Simulation summary

AgNaO in P4/mmm (at 2.5 GPa) was studied in DFT-PBEsol, where its lattice parameter a equals 3.302 Å, its c-axis lattice parameter equals 4.043 Å, its ρ equals 5.533 g/cc and its mean nearest-neighbour distance equals 2.126 Å.
Within DFT-HSE06, GeSnO$_2$ in P4/nmm is found to have a calculated lowest direct band-gap energy E$_{dir}$ of 1.534 eV.
Within B3LYP, AuCo$_4$GaS$_8$ in F$\bar{4}$3m (at p = 4 GPa) is found to have a calculated lowest direct band-gap energy E$_{dir}$ of 2.540 eV.
Within DFT-PBEsol, PdCoSi in Amm2 is found to have a heat of formation of -0.48 eV per atom.
TaAl$_{12}$ in Im$\bar{3}$ was studied in PET-OMat-S (machine-learned potential), where its lowest zone-center optical phonon frequency (negative if imaginary) equals 118.5 cm⁻¹.
B2 HfCo in Pm$\bar{3}$m was studied in CHGNet 0.3.0 (machine-learned potential) (remark: not the ground state), where its polycrystalline shear modulus in the Voigt-Reuss-Hill approximation equals 16.84 GPa, its E$_{VRH}$ equals 48.58 GPa, its C11 equals 164.2 GPa, its C12 equals 127.7 GPa, its C44 equals 15.95 GPa and its Poisson's ratio (Voigt–Reuss–Hill average) equals 0.442.
Measurements on unstrained Zr5CuSn3 (P63/mcm) find a = 8.6, c = 5.868 Å (X-ray diffraction). Zr$_5$CuSn$_3$ in P6$_3$/mcm (uniaxial strain ε = -1% along [11$\bar{2}$0]) was studied in DFT-PBEsol, where its c-axis lattice parameter equals 5.816 Å, its ρ equals 7.942 g/cc, its mean nearest-neighbour distance equals 2.801 Å, its shortest Sn–X distance (X in the first shell) equals 2.898 Å, its longest Sn bond length in the first coordination shell equals 3.090 Å and its strain averaged over the two transverse directions equals 0.255 %.
Within DFT (LDA), GeSi2N4 in Pm (-2% uniaxial strain along [010]) is found to have a lattice parameter a of 7.758 Å, a b-axis lattice constant of 2.898 Å, a c-axis lattice parameter of 7.777 Å, a ρ of 4.045 g/cc, a mean nearest-neighbour distance of 1.742 Å and a shortest Si–X distance (X in the first shell) of 1.713 Å.